Calculated properties

## Mg4B6O12S (I-43m), holes
r2SCAN with spin–orbit coupling results
(S²σ/τ)_max at T = 300 K: 15 ×10¹⁰ W/(m K² s)
(S²σ/τ)_max at T = 600 K: 20 ×10¹⁰ W/(m K² s)
(S²σ/τ)_max at T = 900 K: 19 ×10¹⁰ W/(m K² s)

## MgIn2HfO6 (R3, rhombohedral), at T = 600 K
r2SCAN results
phonon thermal conductivity along the a axis: 3.6 W/m·K
phonon thermal conductivity along b: 3.6 W/m·K
lattice thermal conductivity κ_l in the c direction: 3.7 W/m·K

## sudovikovite (platinum diselenide), free holes
r2SCAN with spin–orbit coupling results
remark: The undoped crystal's own electrons and holes change the coefficient by 10 μV/K or more up to 10²⁰ per cm³ at 300 K, up to 10²⁰ at 600 K and up to 10²¹ at 900 K, and the second set's often at heavier doping and lower temperature too. Those values, of which some even have their sign reversed, hang on the overlap, and on giving electrons and holes the same relaxation time. r2SCAN can close a real gap. HSE06 gives these bands no gap
Seebeck coefficient (1e+18 cm⁻³ doping, 600 K): -83 μV/K
Seebeck coefficient (1e+19 cm⁻³ doping, 600 K): -79 μV/K
Seebeck coefficient (1e+20 cm⁻³ doping, 600 K): -39 μV/K
Seebeck coefficient (1e+21 cm⁻³ doping, 600 K): 59 μV/K

## CeHf7O16 (P1, triclinic)
r2SCAN results
Δa/a_0 in percent at a ΔV/V_0 of 1%: 0.30
axial strain ε_b (%) at a volume strain of 1%: 0.32
percent expansion of the c axis for 1% volume expansion: 0.34

## YAgSeS (P2_1, monoclinic), electron transport
r2SCAN with spin–orbit coupling results
Seebeck coefficient (1e+18 cm⁻³ doping, 900 K): -595 μV/K
Seebeck coefficient (1e+19 cm⁻³ doping, 900 K): -400 μV/K
Seebeck coefficient (1e+20 cm⁻³ doping, 900 K): -230 μV/K
Seebeck coefficient (1e+21 cm⁻³ doping, 900 K): -136 μV/K

## Nb2CAs MAX phase (P63/mmc)
r2SCAN results
frequency-pressure slope of the highest phonon mode: 4.2 cm-1/GPa
Gruneisen parameter of the highest phonon mode: 1.51
lowest mode gamma of vibrations at 50 cm-1 or higher: 0.99
B_0: 215 GPa
experiment: bulk modulus = 224 GPa (295 K, synchrotron X-ray diffraction in a diamond anvil cell to 41 GPa)

## scheelite-type BaMoO4 (I41/a), electrons
r2SCAN with spin–orbit coupling results
Seebeck coefficient (1e+18 cm⁻³ doping, 900 K): -842 μV/K
Seebeck coefficient (1e+19 cm⁻³ doping, 900 K): -644 μV/K
Seebeck coefficient (1e+20 cm⁻³ doping, 900 K): -446 μV/K
Seebeck coefficient (1e+21 cm⁻³ doping, 900 K): -249 μV/K

## MnAs2S4 (C2/m), at 300 K
r2SCAN+rVV10 results
v_median of heat carriers along the axis of smallest κ: 1.6 km/s
median heat-carrier lifetime in the least thermally conductive direction: 15 ps

## MgNiFe4O8 (C2/m, monoclinic)
r2SCAN+U results
max. phonon frequency: 711 cm-1
average phonon frequency ⟨ω⟩: 372 cm-1
Debye temperature Θ_D based on the mean phonon frequency ⟨ω⟩: 713 K
width of the largest phonon bandgap: 10 cm-1
zero-point energy correction: 69.1 meV atom⁻¹
specific heat at constant volume at 298 K: 0.609 J g⁻¹ K⁻¹

## WRu7 (P-6m2, hexagonal), at T = 600 K
r2SCAN results
upper cut-off frequency enclosing 50% of the integrated spectral thermal conductivity κ(ω): 138 cm-1
upper cut-off frequency enclosing 90% of the integrated spectral thermal conductivity κ(ω): 206 cm-1

## MnRhTeO6 (P-31c, trigonal), at T = 300 K
r2SCAN+U results
remark: metallic, and in good metals electrons carry most of the heat; the lattice part leaves out scattering by electrons, so may be too high
phonon thermal conductivity: 10 W/m·K
monoisotopic lattice thermal conductivity: 10 W/m·K
phonon thermal conductivity for a grain size of 100 nm: 6.6 W/m·K
phonon thermal diffusivity D_ph: 3.8 mm²/s
volumetric heat capacity at constant volume: 2.73 MJ/(m³ K)
anharmonic phonon linewidth as a percentage of phonon frequency (weighted by heat capacity): 1.2

## GaTaO4 (C2/m)
r2SCAN results
distance to the convex hull: 58 meV atom⁻¹
cohesive energy E_c: 6.32 eV per atom
D_calc: 6.98 g/cm³
formation energy with SOC: -2.626 eV per atom